Simulation summary

DFT-HSE06 gives LiBi3O4Br2 in Amm2 a calculated band gap Eg of 3.3 eV.

DFT-HSE06 gives NaLiPdH4 (sodium lithium palladium hydride) in Pmmm, orthorhombic a calculated band gap Eg of 0.7 eV.

DFT-HSE06 gives K2Pd3Te4 in Fmmm a calculated band gap Eg of 0.7 eV.

DFT-r2SCAN predicts that Fe(OH)2F in Cm, monoclinic has a calculated band gap Eg of 2.0 eV.

r²SCAN+rVV10 gives Eu3HSCl5 in Cm, monoclinic a calculated band gap Eg of 1.0 eV.

DFT-r2SCAN predicts that the Gd-Pt-Ga compound GdPtGa in P-62m, hexagonal has a calculated band gap Eg of 0.0 eV.

DFT-HSE06 gives Li3TaO4 (lithium tantalum oxide) in Pmn21, orthorhombic a calculated band gap Eg of 7.0 eV. In experiments on Li3TaO4 (alloy, Fm-3m), the band gap is 4.65 eV.

DFT-HSE06 gives CsBiNb2O7 (cesium bismuth niobium oxide) in Amm2, orthorhombic a calculated band gap Eg of 4.0 eV.

DFT-HSE06 gives BaLaCuTe3 (barium lanthanum copper telluride) in Cmcm, orthorhombic a calculated band gap Eg of 1.4 eV.

r²SCAN+rVV10 gives Rb3AlV2O8 (rubidium aluminum vanadium oxide) in P-3m1, trigonal a calculated band gap Eg of 3.7 eV.

DFT-r2SCAN predicts that LaGdPdTe3 (lanthanum gadolinium palladium telluride) in Cmcm, orthorhombic has a calculated band gap Eg of 0.1 eV.

GW (G₀W₀@r²SCAN) predicts that LaPdSbO6 in P312 (start: r²SCAN) has a calculated band gap Eg of 3.8 eV.